HSE06@PBE run on Mo₂S₃Se (space group P3m1), [112̄0], [0001] shear strain component = +2.4% finished: calculated energy gap = 1.16 eV [measured: Mo2S3Se (alloy, P63/mmc): optical gap 1.79 eV (1 layer, photoluminescence)]
PBEsol run on AgCo (space group P6₃/mmc), nonmagnetic calculation (remark: doubtful) finished: mean density of states in a window of roughly ±0.4 eV centred on EF = 1.931 states/eV per atom
PBE run on Cd₂PbSe₃ (space group I4̄m2) finished: formation energy = -0.52 eV/atom
r2SCAN run on Ga2NP (space group P-3m1) finished: ρ_calc = 5.872 g/cc, average nearest-neighbor distance = 2.288 Å, unit-cell parameter a = 3.111 Å, cell length c = 6.222 Å, average Ga-site bond length (3 nearest neighbors) = 2.189 Å
PBE run on Co₇Si₄ (space group P6̄m2), antiferromagnetic order between adjacent (112̄0) planes finished: cell volume per atom = 11.3 A^3/atom
SevenNet-l3i5 (machine-learned potential) run on HfNb₂O₉Pb₃ (space group P4/mmm) finished: formation energy = -2.13 eV/atom
r2SCAN run on In₂N₅Sc₃ (space group I4/mmm) finished: electron band mass = 0.35 m0
GFN1-xTB (tight binding) run on wurtzite InN (space group P63mc), +1% biaxial strain in the (11-20) plane finished: cell volume per atom = 17.6 A^3/atom [measured: unstrained InN (P63mc): volume 15.39 Å³/atom (diffraction)]
vdW-DF-C09 run on rhombohedral elemental antimony, under biaxial strain of -1% in the (101̄0) plane (remark: doubtful) finished: mean density of states in a window of roughly ±0.2 eV centred on EF = 0.070 states/eV per atom
PBE run on As₂Co₂Dy (space group P3₂21) finished: unit-cell parameter a = 6.601 Å, cell length c = 6.860 Å
PBE run on CdLi₂SiTe₄ (space group I4̄) finished: Voigt–Reuss–Hill shear modulus = 10.92 GPa, isotropic Young's modulus in the Voigt–Reuss–Hill (VRH) scheme = 28.64 GPa, C11 = 35.34 GPa, C12 = 17.78 GPa, C13 = 21.81 GPa
r2SCAN run on InGaNSb (space group P3m1) (remark: doubtful: it includes the strain energy of another functional's geometry) finished: formation energy = -0.02 eV/atom
PBEsol run on NaYAsBr (space group P4/mmm), -2% biaxial strain in the (001) plane finished: cell volume per atom = 23.6 A^3/atom
MACE-MPA-0 (machine-learned potential) run on gallium monophosphide (space group P6₃/mmc) finished: cell volume per atom = 17.1 A^3/atom [measured: GaP (F-43m): volume 20.24 Å³/atom (diffraction)]
PBEsol run on AlGaIn₂O₆ (space group P6̄m2), uniaxial strain ε = +0.75% along [0001] (remark: without LO-TO splitting) finished: top zone-centre optical mode = 705 cm-1
HSE06@PBE run on NbO₅Ta (space group Pm) finished: calculated lowest direct bandgap = 4.223 eV
PBE+U run on C₄Co₁₁Eu₃ (space group P6/mmm) finished: formation energy = 0.08 eV/atom
vdW-DF-cx run on cubic Laves phase Al₂Ca finished: cell volume per atom = 21.1 A^3/atom [measured: volume 21.49 Å³/atom (diffraction)]
PBE run on AgCo₂Cu₂ (space group R3̄m), under biaxial strain of +1.2% in the (0001) plane finished: mean density of states in a window of roughly ±0.2 eV centred on EF = 0.592 states/eV per atom, near-EF spin polarization = -48.22 %, highest spin moment of any atom = 1.707 μB, E(ε) − E(0) = 3.263 meV atom⁻¹, average in-plane stress (tensile positive) = 3.395 GPa
AM05 run on Ba2ZrPbO6 (space group P4/mmm), -1.2% biaxial strain in the (001) plane finished: electron band mass = 0.19 m0
PBE run on Cd₅PbS₅Se (space group P3m1), P = 0.5 GPa finished: electron band mass = 0.22 m0
r2SCAN run on GeMg₂O₆Ti (space group R3), P = 5 GPa finished: electron band mass = 1.65 m0
r²SCAN+D3(BJ)-ATM run on Al3P2As (space group P3m1), -3.6% uniaxial strain along [0001] finished: εs = 9.6
PET-OMat-S (machine-learned potential) run on Mg₃S₂Se (space group P31m) finished: cell volume per atom = 24.3 A^3/atom